DFT results

crystal	symmetry	theory	remark	energy of formation [eV per atom]	experimental value
B20 RuGe	P2_13	B3LYP	-	-0.28	-
Magnéli phase V5O9	P-1	optB88-vdW	-	-2.62	formation enthalpy = -3380.4 kJ/mol (298 K)
cerussite (PbCO3)	Pnma	PET-OMat (a learned potential that was trained on PBE), at its own relaxed structure and not DFT's	-	-1.39	formation enthalpy = -700 kJ/mol (cerussite, 298 K)
triclinic KAg2SbS3	P-1	HSE	-	-0.53	-
Cs3Bi2I6Cl3	P-3m1	B3LYP	it relaxed far from the starting structure	-1.25	-
antifluorite Mg2Ge	Fm-3m	AM05	-	-0.23	formation enthalpy = -27.53 kcal/mol (298 K)
tetragonal BaNd2ZnO5	I4/mcm	r2SCANh	-	-3.06	-
zvyagintsevite (Pd3Pb)	-	r2SCAN+D3	-	-0.33	formation enthalpy = -118.4 kJ/mol (high-temperature direct synthesis calorimetry)
cubic NdB6	Pm-3m	vdW-DF2	-	-0.47	formation enthalpy = -327 kJ/mol (at 298 K)
Laves phase CsBi2	-	rev-vdW-DF2	-	-0.40	-
pyrophanite (MnTiO3)	-	PBE+U	-	-2.90	formation enthalpy = -1355.6 kJ/mol (298 K)
β-GaS	-	revPBE+D3	-	-0.68	formation enthalpy = -1.01 eV/atom (298 K, combustion calorimetry)
alpha-Cd3P2	-	HSE	-	-0.13	formation enthalpy = -24 kcal/mol
trigonal EuZn2P2	P-3m1	LAK	-	-0.84	-
tetragonal LiBa4Ga5Se12	P-42_1c	RPBE	-	-1.19	-
(NH4)6Sb4(SO4)3F12	P3	r2SCAN+D3	-	-1.34	-
tetragonal CdMoTeO6	P-42_1m	r2SCAN+rVV10, corrected for spin-orbit coupling	-	-1.67	-
rock-salt RbF	Fm-3m	r2SCAN+D4	-	-2.89	formation enthalpy = -557.7 kJ/mol (B1, 298.15 K)
matlockite-type BiOCl	-	rev-vdW-DF2	-	-1.43	formation enthalpy = -87.7 kcal/mol (298 K)
orthorhombic CrB	Cmcm	HSE	-	-0.10	formation enthalpy = -75.4 kJ/mol (orthorhombic)
cubic GdIn3	Pm-3m	GGA-PBEsol	-	-0.50	-
orthorhombic Cs2SO4	-	GGA-PBEsol	-	-1.97	formation enthalpy = -1443 kJ/mol (orthorhombic)
calcite-type GaBO3	R-3c	GGA-PBEsol	-	-2.20	-
orthorhombic La2ZrS5	Pnma	rVV10	-	-2.10	-